ordered NiGe0.5Si0.5 in Pmn2_1 by GGA-PBE => lattice parameter along the a axis 3.394 Å, b-axis length 5.341 Å, c 5.728 Å, volumetric mass density 6.976 g/cm³, average nearest-neighbour interatomic distance 2.323 Å, minimum first-shell distance around Ge 2.368 Å
MoCo2As12 in C2/c by GGA-PBE => lattice parameter along the a axis 17.72 Å, b-axis length 6.104 Å, c 11.29 Å, β (conventional cell) 116.1 deg
Co2PdPtCu4 in P4mm by GGA-PBE => lattice parameter along the a axis 2.683 Å, c 14.13 Å, volumetric mass density 10.99 g/cm³, average nearest-neighbour interatomic distance 2.555 Å, minimum first-shell distance around Pt 2.604 Å, d_max from Pt to its first coordination shell 2.693 Å
Ca2HfMnBi4 in P-4m2, (001) plane strained biaxially by +0.75% by GGA-PBEsol => lattice parameter along the a axis 4.441 Å, c 10.99 Å, volumetric mass density 8.809 g/cm³, average nearest-neighbour interatomic distance 3.064 Å, minimum first-shell distance around Mn 2.897 Å, d_max from Mn to its first coordination shell 3.140 Å
ordered CdSe0.25Te0.75 in R3m, (10-10) plane strained biaxially by +3% by GGA-PBEsol => lattice parameter along the a axis 4.457 Å, c 45.58 Å, volumetric mass density 5.629 g/cm³, average nearest-neighbour interatomic distance 2.763 Å, minimum first-shell distance around Cd 2.673 Å, d_max from Cd to its first coordination shell 2.859 Å
Zr3TiNb2N6 in Pm, +3% uniaxial strain along [100] by GGA-PBE => lattice parameter along the a axis 5.662 Å, b-axis length 3.146 Å, c 7.715 Å, volumetric mass density 7.145 g/cm³, average nearest-neighbour interatomic distance 2.210 Å, minimum first-shell distance around N 2.156 Å
Na2LiFe6F18 in P321 by PBE+U => lattice parameter along the a axis 9.055 Å, c 4.640 Å
TiNb3Al2C2 in P-3m1, (0001) plane strained biaxially by +1% by GGA-PBE => lattice parameter along the a axis 3.125 Å, c 27.65 Å, volumetric mass density 5.744 g/cm³, average nearest-neighbour interatomic distance 2.346 Å, minimum first-shell distance around Ti 2.129 Å, d_max from Ti to its first coordination shell 2.129 Å
SrNi2Ge2 in I4/mmm, ε_[001] = +2%, uniaxial by GGA-PBE => lattice parameter along the a axis 4.177 Å, c 10.55 Å, volumetric mass density 6.316 g/cm³, average nearest-neighbour interatomic distance 2.566 Å, minimum first-shell distance around Sr 3.312 Å, d_max from Sr to its first coordination shell 3.779 Å [measured: unstrained SrNi2Ge2 (ThCr2Si2-type body-centered tetragonal, I4/mmm): a = 4.16, c = 10.187 Å (X-ray powder diffraction)]
HoNi9Si4 in I4/mcm by GGA-PBE => lattice parameter along the a axis 7.765 Å, c 11.38 Å
Na2Li2TeSe3 in P3m1, pressure: 1 GPa by GGA-PBE => lattice parameter along the a axis 4.500 Å, c 10.74 Å, volumetric mass density 3.742 g/cm³, average nearest-neighbour interatomic distance 2.727 Å, minimum first-shell distance around Na 2.864 Å, d_max from Na to its first coordination shell 3.009 Å
ordered Hf0.5Zr0.5Se2 in P-4m2, pressure: 3 GPa by GGA-PBEsol => lattice parameter along the a axis 4.529 Å, c 6.539 Å, volumetric mass density 7.249 g/cm³, average nearest-neighbour interatomic distance 2.643 Å, minimum first-shell distance around Se 2.637 Å, d_max from Se to its first coordination shell 3.291 Å
NaCu7O4 in C2/m by GGA-PBE => lattice parameter along the a axis 6.337 Å, b-axis length 6.045 Å, c 8.886 Å, volumetric mass density 5.206 g/cm³, average nearest-neighbour interatomic distance 1.885 Å, β (conventional cell) 94.67 deg
LaY4N5 in R-3m, (0001) plane strained biaxially by +1% by GGA-PBE => lattice parameter along the a axis 3.555 Å, c 43.11 Å, volumetric mass density 5.960 g/cm³, average nearest-neighbour interatomic distance 2.495 Å, minimum first-shell distance around La 2.594 Å, d_max from La to its first coordination shell 2.594 Å
ordered Si0.5Sn0.5 in Cm, (001) plane strained biaxially by +2% by GGA-PBEsol => lattice parameter along the a axis 17.06 Å, b-axis length 4.651 Å, c 8.512 Å, volumetric mass density 5.693 g/cm³, average nearest-neighbour interatomic distance 2.665 Å, minimum first-shell distance around Si 2.463 Å
TiSi in Cmmm by GGA-PBE => lattice parameter along the a axis 3.657 Å, b-axis length 4.189 Å, c 3.811 Å, volumetric mass density 4.320 g/cm³, average nearest-neighbour interatomic distance 2.641 Å, minimum first-shell distance around Ti 2.641 Å [measured: TiSi (orthorhombic, Pnma): density = 4.24 g/cm³]